Calculated properties

At the DFT-r2SCAN level, Ti₇HfSi₈ (Fmmm) (+2% biaxial strain in the (100) plane) shows a V/N of 15 Å³/atom. At the PET-OMat-S (machine-learned potential) level, CoAuCuIn (F-43m) (-1.2% biaxial strain in the (110) plane) shows a V/N of 15 Å³/atom. At the GFN1-xTB (tight binding) level, SiGe (R-3m) shows a V/N of 23 Å³/atom. According to revPBE+D3(BJ), fluorite-type In₂Au has a V/N of 23 Å³/atom. Measurements on In2Au (Fm-3m) find a volume of 22.91 Å³/atom (diffraction). At the MACE-MPA-0 (machine-learned potential) level, GaGdGe (P-6m2) shows a V/N of 21 Å³/atom. According to DFT-PBEsol, AlScLa₂O₆ (P4/mcc) has a V/N of 12 Å³/atom. At the DFT-PBEsol level, ZrTi3Si8 (C222) (-2% uniaxial strain along [100]) shows a V/N of 14 Å³/atom. According to PBE+D3(BJ), In₂TeSe (R3m) has a V/N of 32 Å³/atom. According to DFT (LDA), Ga₂AsBi (P-4m2) (at 1 GPa) has a V/N of 22 Å³/atom. At the DFT-PBE level, Mn4GaP8 (I41/a) shows a V/N of 15 Å³/atom. At the SCAN level, InAgLi₂ (F-43m) shows a V/N of 17 Å³/atom. In the lab, it shows a volume of 17.74 Å³/atom (diffraction). According to DFT-PBE, Fe₄TmGe₂ (P4₂/mnm) has a V/N of 14 Å³/atom. At the DFT-PBEsol level, Pd₃Pt₃La₂ (P-4m2) shows a V/N of 18 Å³/atom. At the DFT-PBEsol level, Mo (Fm-3m) shows a V/N of 16 Å³/atom. Experiment gives Mo (Im-3m) a volume of 15.58 Å³/atom (diffraction). According to rev-vdW-DF2, Pb₃P₂As₄Cl₄ (P3m1) (at 2 GPa) has a V/N of 25 Å³/atom. According to DFT-r2SCAN, Ti3Ta5C4 (P3m1) (-3% biaxial strain in the (0001) plane) has a V/N of 13 Å³/atom. According to DFT-PBEsol, KNaNiF4 (I4mm) has a V/N of 14 Å³/atom. According to DFT-PBEsol, Ag2CuSn (Pm) (-1.2% biaxial strain in the (001) plane) has a V/N of 17 Å³/atom. According to DFT-r2SCAN, Cd₆TeS₃Se₂ (Cm) has a V/N of 28 Å³/atom. According to SevenNet-0 (machine-learned potential), ZnMg₃O₄ (Pm-3m) has a V/N of 10 Å³/atom. According to DFT-PBE, pyrite-type PdSe₂ has a V/N of 21 Å³/atom. Experiment gives PdSe2 (Pbca) a volume of 21.20 Å³/atom (diffraction). According to DFT-PBE, Ga₃AlO₆ (Cm) has a V/N of 11 Å³/atom. According to SevenNet-0 (machine-learned potential), NiCo₃Si₈ (C2/m) (+0.5% biaxial strain in the (001) plane) has a V/N of 13 Å³/atom. According to DFT-PBE, AgPdLi₂ (Fm-3m) has a V/N of 15 Å³/atom. According to PET-MAD-S 1.6 (machine-learned potential), 3R-AlCuO₂ has a V/N of 10 Å³/atom. When AlCuO2 (R-3m) is measured, the volume is 10.04 Å³/atom (diffraction). At the PET-OMat-S (machine-learned potential) level, Mg₂HgSeTe₂ (I-4m2) shows a V/N of 33 Å³/atom. At the DFT-PBE level, ScLa2InO6 (R3) shows a V/N of 14 Å³/atom. According to SevenNet-l3i5+D3(BJ) (machine-learned potential), Ga₅As₂Sb₃ (R3m) (+2% biaxial strain in the (0001) plane) has a V/N of 26 Å³/atom. According to DFT-PBE, HfZrO4 (P-4m2) (+0.8% uniaxial strain along [001]) has a V/N of 11 Å³/atom. According to SevenNet-l3i5+D3(BJ) (machine-learned potential), CdSnO2 (P4mm) (at 2 GPa) has a V/N of 15 Å³/atom. According to PET-OMat-S (machine-learned potential), RuMo₂ (Fm-3m) (at 3 GPa) has a V/N of 18 Å³/atom. At the PET-OMat-S (machine-learned potential) level, MnCrP₂ (P-3m1) shows a V/N of 12 Å³/atom.